Calculated properties

BePo (space group P6<sub>3</sub>mc) / r²SCAN / average volume per atom 25.3 Å3/atom
GaNi<sub>5</sub>Tl<sub>2</sub> (space group I4/mmm) / r²SCAN / average volume per atom 15.8 Å3/atom
GaIrO<sub>8</sub>V<sub>2</sub> (space group C2/m) / r²SCAN+U / average volume per atom 11.8 Å3/atom
stannite Ag<sub>2</sub>CdGeSe<sub>4</sub> (space group I-42m) / GGA-PBEsol / average volume per atom 25.7 Å3/atom
Pt<sub>3</sub>W (space group I4/mmm) / r²SCAN / average volume per atom 15.2 Å3/atom
Cu<sub>3</sub>PS<sub>4</sub> (space group Pmn2<sub>1</sub>) / r²SCAN / average volume per atom 17.1 Å3/atom; vs expt.: volume 17.52 Å³/atom (diffraction)
type-II clathrate Si (space group Fd-3m) / r²SCAN / average volume per atom 23.3 Å3/atom; vs expt.: Si (Ia-3): volume 18.26 Å³/atom (diffraction)
CoTa<sub>2</sub>F<sub>12</sub>·2H<sub>2</sub>O (space group P-1) / r²SCAN+rVV10 / average volume per atom 12.2 Å3/atom
NiSr (space group P6<sub>3</sub>/mmc), nonmagnetic calculation / r²SCAN+rVV10 / average volume per atom 28.0 Å3/atom
BaSi(PO4)N (space group P3221) / r²SCAN+rVV10 / average volume per atom 14.3 Å3/atom
Cu2Mg7Ti9N18 (space group C2/m) / r²SCAN / average volume per atom 9.7 Å3/atom
AcMo<sub>2</sub>N<sub>9</sub>W<sub>4</sub> (space group Amm2) / r²SCAN / average volume per atom 12.4 Å3/atom
Al<sub>4</sub>Be<sub>2</sub>CsRh<sub>8</sub>Te<sub>2</sub> (space group P4/mmm) / r²SCAN / average volume per atom 16.9 Å3/atom
Ca3CuGa2P3S (space group R3m) / r²SCANh / average volume per atom 20.6 Å3/atom
Pd<sub>6</sub>SnY (space group Fm-3m) / r²SCAN / average volume per atom 16.5 Å3/atom
B18C5N17 (space group I-4) / GGA-PBEsol / average volume per atom 5.9 Å3/atom
Ag13Ta12N11 (space group P-6m2) / r²SCAN / average volume per atom 13.4 Å3/atom
beta-O<sub>2</sub>Pt / r²SCAN / average volume per atom 10.7 Å3/atom
BiO<sub>6</sub>ScSr<sub>2</sub> (space group P2<sub>1</sub>/c) / r²SCANh / average volume per atom 13.7 Å3/atom
In<sub>6</sub>IrO<sub>12</sub> (space group R-3) / r²SCAN+rVV10 / average volume per atom 12.1 Å3/atom
Hf<sub>4</sub>O<sub>12</sub>Rb<sub>4</sub>Sn (space group P-3m1) / r²SCAN / average volume per atom 14.5 Å3/atom
HfFeAs (space group Pnma) / r²SCAN / average volume per atom 15.5 Å3/atom
C<sub>5</sub>Y<sub>6</sub> (space group C2/m), nonmagnetic calculation / r²SCAN+rVV10 / average volume per atom 19.3 Å3/atom
AsF<sub>10</sub>K<sub>2</sub>Sb (space group P-1) / r²SCAN+rVV10 / average volume per atom 15.5 Å3/atom